Calculated properties

## AlAu4Hf in Cmmm
HSE06 results
density of states within about 0.2 eV of the Fermi energy: 0.122 states/eV per atom

## Sr2Ir in Fm-3m
LDA results
volume: 29.1 Å3/atom

## InKC2O6 in R-3, -0.8% (0001) biaxial strain
HISS results
computed minimum direct band gap: 7.353 eV
ΔE vs. the undeformed cell: 0.660 meV atom⁻¹
avg. in-plane stress (+ = tension): -0.971 GPa

## AlAgCo2 in Fmmm
r2SCAN results
density of states within about 0.4 eV of the Fermi energy: 0.474 states/eV per atom
spin polarization P close to the Fermi level: -29.83 %
highest Γ-point phonon frequency of the simulation cell: 302.4 cm⁻¹
max. atomic spin moment ms: 1.691 μB

## ordered Al2STe0.5Se1.5 in P1
SCAN+rVV10 results
volume: 25.1 Å3/atom

## ordered Cd0.75Hg0.25S in P-43m
r2SCAN results
lattice thermal conductivity at 300 K, averaged over x, y and z: 3.013 W m-1 K-1
mean phonon thermal conductivity κph at 300 K, excluding phonon-isotope scattering: 3.073 W m-1 K-1

## A-lanthanum(III) oxide, +1.6% (10-10) biaxial strain
HSE06 results
computed band gap: 5.22 eV
measured: unstrained La2O3 (P-3m1): band gap 5.4 eV (single crystal, optical absorption edge)

## Si3Ge2Sn in I-4m2, under uniaxial strain of +2.4% in the [001] direction
r2SCAN results
volume: 23.3 Å3/atom

## ordered Mg0.5Cd0.5Se0.25Te0.75 in Fmm2
PBEsol+D3(BJ) results
remark: doubtful: it includes the strain energy of another functional's geometry
formation energy: -0.57 eV per atom

## Al2SrH2 in P-3m1, using the SrGa2H2 cell parameters
PBEsol results
mean NN distance: 1.884 Å
average distance from the Al site to its first coordination shell: 1.720 Å

## nickel digermanide in Fm-3m
SevenNet-0 (machine-learned potential) results
volume: 15.8 Å3/atom

## Al2CuAgS4 in I-4
r2SCAN results
remark: doubtful
lattice thermal conductivity at 300 K, averaged over x, y and z: 2.265 W m-1 K-1
lattice contribution to the c-axis thermal conductivity at 300 K: 2.178 W m-1 K-1
mean phonon thermal conductivity κph at 300 K, excluding phonon-isotope scattering: 2.273 W m-1 K-1